| Compound | Space group | System | Functional | Remark | Result | experimental value |
|---|---|---|---|---|---|---|
| monoclinic La2AlNiO6 (lanthanum aluminum nickel oxide) | C2/m | - | PBEsol+DMFT | - | maximum PM-phase persistent d-shell moment 0.964 μ_B; largest instantaneous d-shell moment m_inst 1.326 μ_B | - |
| monoclinic FrAgCu2Se2 (francium silver copper selenide) | C2/m | +1% biaxial strain in the (010) plane | PBEsol+SOC | - | calculated lowest direct band-gap energy E_dir 1.573 eV | - |
| Au | - | -1.5% uniaxial strain along [001] | r²SCAN | doubtful: the k-mesh, or the interpolation on it, may be too coarse | cell volume per atom 17.5 A^3/atom | unstrained Au (Fm-3m): volume = 16.88 Å³/atom (293 K, diffraction) |
| beta-TaNO | P21/c | - | mBJ | - | calculated lowest direct band-gap energy E_dir 3.283 eV | smallest direct gap = 2.67 eV (powder, optical) |
| KCO3 | R-3c | - | HISS | - | C44 7.86 GPa; Poisson's ratio ν_H in the Hill approximation 0.351; longitudinal acoustic velocity (polycrystalline average) 3.656 km s⁻¹; polycrystalline transverse sound velocity 1.750 km s⁻¹; Debye temperature from elastic constants 224.1 K | - |
| Mg2CdZnO4 | P-4m2 | +1% uniaxial strain along [001] | PBEsol | without LO-TO splitting | top zone-centre optical mode 609 cm^-1 | - |
| orthorhombic ordered CsNa0.5Li0.5Te0.75Se0.25 | Fmm2 | - | HSE06 | doubtful: it includes the strain energy of another functional's geometry | E_mix (ref. Cs2NaLiTe2 and Cs2NaLiSe2, both P-4m2) 7.295 meV per atom | - |
| orthorhombic LaAlSe2 (lanthanum aluminum selenide) | Pmn21 | - | PET-OMat-S (machine-learned potential) | without LO-TO splitting | top zone-centre optical mode 318 cm^-1 | - |